Task: estimate the SevenNet-l3i5 (machine-learned potential) result for GaAlSb2 (space group C222).
Answer: volume per atom 24.0 Å³/atom

As measured, CaWO4 (I41/a) has a volume of 13.03 Å³/atom (diffraction).
Q: What does PBEsol give for scheelite-type calcium wolframate?
A: The volume per atom is 12.8 Å³/atom.

Q: What does rigid-ion Morse (force field) give for cubic Mg3ZnO4 (space group Pm-3m)?
A: The volume per atom is 9.4 Å³/atom.

Task: estimate the MACE-MPA-0 (machine-learned potential) result for tetragonal TaRuNiAl (space group P4mm) (remark: doubtful: it relaxed to a cell whose proportions differ from the given one's by over 8%).
Answer: volume per atom 14.1 Å³/atom

Task: estimate the PET-OMAD-S (machine-learned potential) result for tetragonal CsRbCl2 (space group P4/mmm).
Answer: volume per atom 38.2 Å³/atom

Measurements on unstrained PbSe (Fm-3m) find a volume of 28.45 Å³/atom (120 K, diffraction).
Q: What does GFN1-xTB (tight binding) give for clausthalite (lead monoselenide) (ε_[001] = -3%, uniaxial)?
A: The volume per atom is 25.2 Å³/atom.

In the lab, unstrained OsB2 (Pmmn) shows a volume of 9.14 Å³/atom (diffraction).
Task: estimate the PBE result for orthorhombic OsB2 (space group Pmmn) (+1.2% biaxial strain in the (010) plane).
Answer: volume per atom 9.4 Å³/atom

Q: What does PBEsol give for monoclinic Ga2AlP2Sb (space group Cm)?
A: The volume per atom is 22.7 Å³/atom.

In experiments on Pb (Fm-3m) at ambient pressure, the volume is 30.32 Å³/atom (diffraction).
Q: What does r2SCAN+rVV10 give for cubic elemental lead (space group Fm-3m) (at 1 GPa)?
A: The volume per atom is 29.8 Å³/atom.

Q: What does PBEsol give for trigonal GaInBP3 (space group P3m1)?
A: The volume per atom is 18.8 Å³/atom.

Task: estimate the PET-MAD-S 1.6 (machine-learned potential) result for cubic trinickel silicide (space group Pm-3m) (ε_[111] = +1.6%, uniaxial).
Answer: volume per atom 10.5 Å³/atom

Task: estimate the PET-OMAD-S (machine-learned potential) result for TcSi (space group P213).
Answer: volume per atom 13.2 Å³/atom